Simulation summary

Within rMS-RPBEl, orthorhombic Mg5In (Amm2, no. 38) is found to have a cell volume per atom of 23.5 A^3/atom. Li3CeSb2 (P-3m1) was studied in r2SCAN meta-GGA, where its cell volume per atom equals 22.8 A^3/atom. Within HISS, trigonal NiAgPd2In2 (P3m1, no. 156) (-2% isotropic strain within the (11-20) plane) is found to have a cell volume per atom of 15.8 A^3/atom. tetragonal Sr2ZrTiN4 (P4mm, no. 99) was studied in DFT (PBEsol), where its cell volume per atom equals 15.4 A^3/atom. Within r2SCAN meta-GGA, rhombohedral PbCd4Se5 (R3m, no. 160) is found to have a cell volume per atom of 30.8 A^3/atom. orthorhombic Ti3Sn (Pmmn, no. 59) was studied in PET-MAD-S 1.6 (machine-learned potential), where its cell volume per atom equals 18.0 A^3/atom. tetragonal CdSn3O4 (I4mm, no. 107) (external pressure of 8 GPa) was studied in MACE-MPA-0+D3(BJ) (machine-learned potential), where its cell volume per atom equals 15.0 A^3/atom. trigonal Zn8S5Se2Te (P3m1, no. 156) was studied in Stillinger-Weber (force field), where its cell volume per atom equals 21.9 A^3/atom. tetragonal Y2Pt5Si2 (P4/mmm, no. 123) was studied in HSE06 hybrid DFT, where its cell volume per atom equals 17.0 A^3/atom. In experiments on GeF4 (I-43m), the volume is 16.50 Å³/atom (diffraction). Within rev-vdW-DF2, orthorhombic tetrafluorogermane (GeF4) (Fdd2, no. 43) (remark: doubtful) is found to have a cell volume per atom of 16.4 A^3/atom. Within TM, Mo2Al3 (I4/mmm) is found to have a cell volume per atom of 15.1 A^3/atom. Within MACE-MPA-0 (machine-learned potential), Ca2MnO4 (I4/mmm) (remark: not the ground state) is found to have a cell volume per atom of 12.1 A^3/atom.